Computed values

Y<sub>3</sub>Au<sub>3</sub>Sb<sub>4</sub> in No. 220, +2.4% biaxial (001) strain at constant perpendicular cell length by DFT (r2SCAN) -> nearest-neighbor distance averaged over all atoms 2.889 Å, minimum distance from Sb to its nearest neighbors 2.807 Å, longest Sb–X distance (X = first-shell neighbor) 2.831 Å
TaNbP<sub>2</sub> in No. 25 by MACE-MPA-0 (machine-learned potential) -> mean atomic volume 15.5 Å³/atom
HfSSe in P3m1, -3% uniaxial strain along [0001] by HSE06@PBE -> computed band-gap energy 1.28 eV
Na<sub>2</sub>CuBr<sub>3</sub> in No. 164 by hybrid DFT (HSE06) -> computed band-gap energy 3.24 eV
CuPt-ordered GaAlAs<sub>2</sub>, biaxial ε<sub>∥</sub> = +2%, (0001) plane by DFT (PBE) -> mean atomic volume 24.4 Å³/atom
TiSSe, 2D form by DFT (PBE) -> formation energy from the elements -1.27 eV/atom
beta-BiI by optB88-vdW -> mean atomic volume 41.4 Å³/atom; vs experiment: volume 39.78 Å³/atom (diffraction)
Hf3W3Zn4 in Amm2 by DFT (PBE) -> mass density 13.30 g cm⁻³, nearest-neighbor distance averaged over all atoms 2.532 Å, a 3.482 Å, b-axis length 9.804 Å, unit cell dimension c 9.863 Å, mean distance between the hafnium site and the 6 closest atoms 2.719 Å